Compound & Space group & Case & Method & Theoretical minimum vertical band gap [eV] & lab value \\
\hline
ordered In$_{0.75}$Ga$_{0.25}$Te$_{0.25}$Se$_{0.75}$ & Cm, No. 8 & +2% uniaxial strain along [001], other dimensions held & HSE06@PBE & 0.703 & - \\
antifluorite K$_{2}$Se & Fm$\bar{3}$m, No. 225 & -1.5% biaxial strain in the (001) plane & GW (G₀W₀@PBE) & 4.013 & - \\
Cu$_{3}$In$_{2}$AlO$_{6}$ & C2/m, No. 12 & +3% biaxial strain in the (010) plane & GGA-PBE & 0.977 & - \\
MgSnN$_{2}$ & R3m, No. 160 & on the lattice of MgGeN2 & PBEsol0 & 1.965 & unstrained MgSnN2 (alloy, Fm-3m): band gap 2.3 eV \\